DFT results

Compound & Symmetry & Case & Method & Atomic volume [Å³/atom] & measured \\
\hline
GeO3Y & P2_1/m, No. 11 & non-spin-polarized & r2SCAN meta-GGA & 14.3 & - \\
GeRh2Y3 & Cmcm, No. 63 & - & r2SCAN meta-GGA & 21.8 & - \\
At3O4P & P2/c, No. 13 & - & r²SCAN+rVV10 & 22.8 & - \\
Bi3Pd2SrY & P-4m2, No. 115 & - & r2SCAN meta-GGA & 28.9 & - \\
AlBGaN3 & P2_1, No. 4 & - & r2SCAN meta-GGA & 10.2 & - \\
BiGeO7Ru & C222_1, No. 20 & - & r²SCAN+rVV10 & 13.2 & - \\
Nb3Mo2C & P4/nmm & - & r2SCAN meta-GGA & 15.1 & - \\
Al4LaSi3 & C2/m, No. 12 & - & r2SCAN meta-GGA & 20.7 & - \\
Au7BiCr & Pm, No. 6 & - & r2SCAN meta-GGA & 19.1 & - \\
Ba2ISb & R-3m, No. 166 & - & r2SCAN meta-GGA & 46.5 & - \\
nickel orthosilicate & Pnma, No. 62 & - & r2SCAN meta-GGA & 10.1 & volume = 10.10 Å³/atom (298 K, diffraction) \\
Ca3O5Zr & Pnma, No. 62 & - & r2SCAN meta-GGA & 14.1 & - \\
CoGaAl & Cmcm & - & r2SCAN meta-GGA & 15.0 & - \\
platinum monoboride & P6_3/mmc, No. 194 & - & DFT (PBEsol) & 10.8 & volume = 9.91 Å³/atom (diffraction) \\
Be2CNSc & P3m1, No. 156 & - & r2SCAN meta-GGA & 8.7 & - \\
FeLaMoO6Sr & P2_1/m, No. 11 & - & r²SCAN+U & 12.6 & - \\
niobium digermanide & Fddd, No. 70 & non-spin-polarized & r2SCAN meta-GGA & 16.3 & - \\
Br7MoTc & P-1, No. 2 & - & r²SCAN+rVV10 & 28.2 & - \\
CsGe & I4_1/acd, No. 142 & - & HSEsol & 37.2 & CsGe (P-43n): volume = 39.77 Å³/atom (296 K, diffraction) \\
Bi2Ir3Ta3 & P2_1/m, No. 11 & - & r²SCAN+rVV10 & 20.1 & - \\
BaCu3O4 & P4/mmm, No. 123 & - & r²SCAN+U & 15.0 & BaCu3O4 (Cmmm): volume = 14.97 Å³/atom (diffraction) \\
bismuth(III) oxide & R3, No. 146 & - & r2SCAN meta-GGA & 19.9 & Bi2O3 (P-421c): volume = 16.91 Å³/atom (diffraction) \\
AlNb2ScTe6 & Pmn2_1, No. 31 & - & r²SCAN+rVV10 & 27.3 & - \\
AlHf3MnV7 & P3m1, No. 156 & - & r2SCAN meta-GGA & 16.2 & - \\